| Formula | Space group | Theory | Result | expt. |
|---|---|---|---|---|
| ordered LaPd$_2$Ga$_{1.5}$Al$_{1.5}$ | P6/mmm, No. 191 | PBEsol | electronic density of states near the Fermi level (within about 0.4 eV) 0.436 states/eV per atom; G$_H$ 53.63 GPa; Young's modulus E in the Hill approximation 139.3 GPa; elastic constant C$_{11}$ 175.3 GPa; elastic constant C$_{12}$ 72.52 GPa; elastic constant C$_{13}$ 84.23 GPa | - |
| 6H-perovskite Ba$_3$LaO$_9$Ru$_2$ | - | PBE | electronic density of states near the Fermi level (within about 0.4 eV) 0.364 states/eV per atom; spin polarization near E$_F$ -46.11 %; largest local magnetic moment (spin contribution) 0.735 μ_B | ordered moment 1.4 μB (6-layer polytype, for Ru, 1.6 K, neutron powder diffraction) |